Calculated properties

Formula	Space group	System	experimental value	Method	Remark	Result
titanium(IV) oxide-II	No. 60	Re at the Ti position (ReTi), 1/8 substitution	TiO2 (Pbcn): band gap = 3.18 eV (powder, nanostructure, valence-loss EELS and UV-VIS diffuse reflectance)	r2SCAN meta-GGA	doubtful	calculated widest gap near the Fermi level 1.531 eV
W2Pt3Pd	No. 25	-	-	DFT (PBEsol)	-	volume 14.9 Å³/atom
ordered In0.5Al0.5Sb	No. 115	neutral In vacancy defect (VIn), 32-atom supercell	-	DD-RSH-CAM	doubtful: the cells may be in different spin or electronic states, so their differences needn't come from the stated change	calculated widest gap near the Fermi level 0.324 eV
NbCoP (100) surface	No. 62	12.1 Å slab	-	HSE06 hybrid DFT	-	calculated band gap 0.00 eV
Ba2Hg	I4/mmm	Au substituting for Hg, 1 in 9	-	r2SCAN meta-GGA	-	lattice constant a 4.203 Å; lattice constant c 15.41 Å; mean distance from the doped site to its 8 nearest neighbours 3.488 Å; change in volume per atom -0.918 %
OsSbS	No. 14	-	-	PET-MAD-S 1.6 (machine-learned potential)	-	formation energy -0.36 eV/atom
IrNiCuAl2Ga	I4mm	-	-	DFT (PBEsol)	-	density of states within about 0.4 eV of the Fermi level 0.296 states/eV per atom; energy of mixing from IrNiCuAl3 and IrNiCuGa3 in the P4mm structure 20.80 meV/atom
Ba3CaMg2	P4/mmm	-	-	r2SCAN meta-GGA	-	lattice constant a 4.359 Å; lattice constant c 14.62 Å